At the r²SCAN level, Ca2Zn4AlSi3 [P-4m2] (remark: metallic, and in good metals electrons carry most of the heat) shows a bulk over shear modulus of 1.67, a longitudinal sound speed of 5.68 km/s, a transverse sound speed of 3.28 km/s, a mean sound speed of 3.64 km/s, a Debye temperature of 414 K and a minimum lattice thermal conductivity of 0.99 W/(m K).
At the r²SCAN+rVV10 level, CrMn3Te8 [No. 166] (remark: metallic, and in good metals electrons carry most of the heat) shows a bulk over shear modulus of 2.43, a longitudinal sound speed of 2.74 km/s, a transverse sound speed of 1.41 km/s, a mean sound speed of 1.58 km/s, a Debye temperature of 157 K and a minimum lattice thermal conductivity of 0.34 W/(m K).
At the r²SCAN level, AuSc3O [No. 140] (remark: metallic, and in good metals electrons carry most of the heat) shows a bulk over shear modulus of 1.68, a longitudinal sound speed of 5.58 km/s, a transverse sound speed of 3.22 km/s, a mean sound speed of 3.57 km/s, a Debye temperature of 417 K and a minimum lattice thermal conductivity of 1.0 W/(m K).
At the r²SCAN level, InIrZr2 [No. 123] (remark: metallic, and in good metals electrons carry most of the heat) shows a bulk over shear modulus of 1.91, a longitudinal sound speed of 4.63 km/s, a transverse sound speed of 2.57 km/s, a mean sound speed of 2.86 km/s, a Debye temperature of 315 K and a minimum lattice thermal conductivity of 0.74 W/(m K).
At the r²SCAN level, PdLa2O2 [No. 139] shows a bulk over shear modulus of 2.95, a longitudinal sound speed of 3.75 km/s, a transverse sound speed of 1.81 km/s, a mean sound speed of 2.04 km/s, a Debye temperature of 221 K and a minimum lattice thermal conductivity of 0.54 W/(m K).
At the r²SCAN+U level, CsVF4 [P2/c] shows a bulk over shear modulus of 1.60, a longitudinal sound speed of 4.08 km/s, a transverse sound speed of 2.39 km/s, a mean sound speed of 2.65 km/s, a Debye temperature of 309 K and a minimum lattice thermal conductivity of 0.76 W/(m K).
When Fe6YGe6 (Cmcm) is measured, the Debye temperature is 486 K (calorimetric, T³ term of the heat capacity). At the r²SCAN level, Fe6YGe6 [No. 191] (remark: metallic, and in good metals electrons carry most of the heat) shows a bulk over shear modulus of 1.55, a longitudinal sound speed of 5.56 km/s, a transverse sound speed of 3.27 km/s, a mean sound speed of 3.63 km/s, a Debye temperature of 445 K and a minimum lattice thermal conductivity of 1.1 W/(m K).
According to r²SCAN, AuNi2MnN [No. 123] (remark: metallic, and in good metals electrons carry most of the heat) has a bulk over shear modulus of 2.47, a longitudinal sound speed of 5.23 km/s, a transverse sound speed of 2.68 km/s, a mean sound speed of 3.01 km/s, a Debye temperature of 395 K and a minimum lattice thermal conductivity of 1.2 W/(m K).